{"formula": "Al3Ru2", "sg": "I4/mmm", "case": "Ni(Al) (next to 9 Al and 5 Ru), substituted fraction x = 1/27", "xc": "vdW-DF-cx", "density of states within about 0.4 eV of the Fermi level [states/eV per atom]": 0.470}
{"formula": "In2ScRbCl6", "sg": "R3", "case": "V(In) (q = 0) (site 2 of 2), 30-atom supercell", "xc": "GGA-PBEsol", "mean outward shift of the defect site's first shell of neighbours [Å]": 0.069, "largest shift of a host atom [Å]": 2.782}
{"formula": "ZrHfSiGeO8", "sg": "I-4m2", "xc": "SOGGA", "mean electronic relative permittivity": 4.249, "long-wavelength refractive index (mean over directions)": 2.061, "birefringence (extraordinary less ordinary index)": 0.084}
{"formula": "Cu2BeBr4", "sg": "I-42m", "xc": "SCAN+rVV10", "hole mass (harmonic mean over directions) [m_e]": 1.465}
{"formula": "ordered InAs0.5Sb0.5", "sg": "Pmc21", "case": "V(Sb) (q = 0), 32-atom supercell", "xc": "r²SCAN", "mean outward shift of the defect site's first shell of neighbours [Å]": -0.133, "largest shift of a host atom [Å]": 0.644}
{"formula": "MnMgRbCl6", "sg": "C2", "xc": "HSE06", "lattice constant a [Å]": 6.598, "lattice constant b [Å]": 10.78, "lattice constant c [Å]": 7.415, "density [g/cm³]": 2.379, "mean distance to the nearest neighbour [Å]": 2.447, "β of the conventional cell [°]": 92.25}
{"formula": "CeS2", "sg": "P4/nmm", "case": "I substituting for S (8-fold site), 1 in 16", "xc": "optB86b-vdW", "remark": "doubtful: the cells may be in different spin or electronic states, so their differences needn't come from the stated change", "net spin moment of the cell [μB]": 2.412}
{"formula": "MnTa2", "sg": "I4/mmm", "case": "(001)-oriented surface, t_film = 9.7 Å", "xc": "MS-B86bl", "density of states within about 0.2 eV of the Fermi level [states/eV per atom]": 0.933}
{"formula": "magnesium peroxide", "sg": "Pa-3", "case": "Rh(Mg), substituted fraction x = 1/8", "xc": "DD-r²SCANH", "theoretical widest gap near the Fermi level [eV]": 3.182, "theoretical gap between filled and empty levels [eV]": 0.000, "net spin moment of the cell [μB]": 1, "largest spin moment on one atom [μB]": 0.762, "experiment": "MgO2 (Pa-3): optical gap = 4.41 eV (nanostructure, UV-Vis absorption)"}
{"formula": "epsilon-tantalum mononitride", "sg": "P-62m", "case": "Ru(Ta) (6-fold site), substituted fraction x = 1/18", "xc": "r²SCAN", "substitution energy [eV]": 4.26}
{"formula": "La2PdGa10", "case": "(101) film, about 13 Å thick (on the ordered crystal's own axes)", "xc": "HSE12s", "work function [eV]": 4.13}
{"formula": "SnGe3Si2N8", "sg": "C2/m", "case": "V(Ge) (q = 0) (6-fold site), 28-atom supercell", "xc": "HISS", "theoretical gap between filled and empty levels [eV]": 0.110, "net spin moment of the cell [μB]": 4, "largest spin moment on one atom [μB]": 0.593}
{"formula": "HfKO3", "sg": "C2/m", "case": "V(O) (q = 0) (3-fold site), vs. pure elements, 40 atoms/cell", "xc": "HSE06", "remark": "doubtful: it includes the strain energy of another functional's geometry", "formation energy [eV]": 6.87}
{"formula": "Re2Mo3S10", "sg": "Cm", "case": "V(Mo) (q = 0) (site 1 of 3), 30-atom supercell", "xc": "HSE06+D3(BJ)", "remark": "doubtful: the average over energy may be far from the value at the Fermi level itself, and can even change the other way", "density of states within about 0.4 eV of the Fermi level [states/eV per atom]": 0.155}
{"formula": "copper iodide", "case": "I(Cu) (q = 0) in a sheet, supercell of 36 atoms, under iodine-rich conditions", "xc": "r²SCAN+D3(BJ)-ATM", "remark": "doubtful: a label or description may not fit the structure that was computed", "formation energy [eV]": -0.32}
{"formula": "y-yttrium pyrosilicate", "case": "Fe(Si) (site 1 of 2), substituted fraction x = 1/8", "xc": "r²SCAN+rVV10", "net spin moment of the cell [μB]": 4, "largest spin moment on one atom [μB]": 2.953}